crystal	space group	system	functional	remark	result	experimental value
PbZnS$_{2}$	Pmn2$_{1}$, orthorhombic	at 4 GPa	rVV10	-	lowest zone-centre optic mode frequency (negative when imaginary) 26.56 cm⁻¹	-
YHOSe	P2$_{1}$/m, monoclinic	-	DFT-r2SCAN	doubtful	direction-averaged hole mass m$_{h}$ (harmonic mean) 0.852 m₀	-
Sn$_{2}$Hg$_{2}$ZnS$_{5}$	I$\bar{4}$m2, tetragonal	-	DFT-HSE06	-	calculated band gap E$_{g}$ 0.63 eV	-
Cu$_{3}$SbS$_{4}$	P$\bar{4}$3m, cubic	-1.2% uniaxial strain along [111]	DFT-PBEsol	-	atomic volume 18.9 Å3/atom	unstrained Cu3SbS4 (I-42m): volume 19.49 Å³/atom (diffraction)
Ti$_{4}$Al$_{3}$	P6/mmm, hexagonal	+4.5% shear strain between [1-100] and [0001]	DFT-r2SCAN	without LO-TO splitting	highest Γ-point phonon frequency 502 cm⁻¹	-
PtAl7	P-1	-	DFT-PBEsol	-	bulk modulus B$_{0}$ 110 GPa	-
MgLaRh4	F-43m	-	HSE12+SOC	-	average DOS within approximately ±0.2 eV of the Fermi level 0.651 states/eV per atom	-
ordered Al$_{0.5}$Ga$_{1.5}$NAs	P3m1, trigonal	-	DFT-HSE06	-	average DOS within approximately ±0.2 eV of the Fermi level 0.050 states/eV per atom	-
La$_{5}$YAu$_{4}$Zn$_{2}$	I4mm, tetragonal	-	DFT-HSE06	-	atomic volume 26.4 Å3/atom	-
Nb3Rh	Pm-3n	-	MS2	-	average DOS within approximately ±0.2 eV of the Fermi level 0.714 states/eV per atom	-
ordered LiGaSe$_{1.5}$S$_{0.5}$	C2, monoclinic	-	HISS+SOC	-	speed of sound (longitudinal, polycrystalline) 4.325 km/s; polycrystalline transverse sound velocity 2.371 km/s; θ$_{D}$ from elastic constants 280.2 K	-
K$_{2}$CdGeO$_{4}$	I$\bar{4}$, tetragonal	-	r²SCAN+D3(BJ)	-	atomic volume 16.2 Å3/atom	-
Mg2Pb3	R-3m	+3.6% shear strain between [0001] and [11-20]	EAM (force field)	-	lowest zone-centre optic mode frequency (negative when imaginary) 20.33 cm⁻¹	-
rock-salt MgSe	Fm$\bar{3}$m, cubic	-1.5% uniaxial strain along [111]	PBE0-1/3	-	calculated band gap E$_{g}$ 3.81 eV	unstrained MgSe (zinc blende, F-43m): band gap 4.05 eV (300 K)
MnPtNi$_{4}$	Cmmm, orthorhombic	-0.75% uniaxial strain along [100]	DFT-HSE06	-	calculated band gap E$_{g}$ 0.00 eV	-
GaNbO$_{4}$	I$\bar{4}$m2, tetragonal	-	MACE-MPA-0+D3(BJ) (machine-learned potential)	without LO-TO splitting	highest Γ-point phonon frequency 640 cm⁻¹	-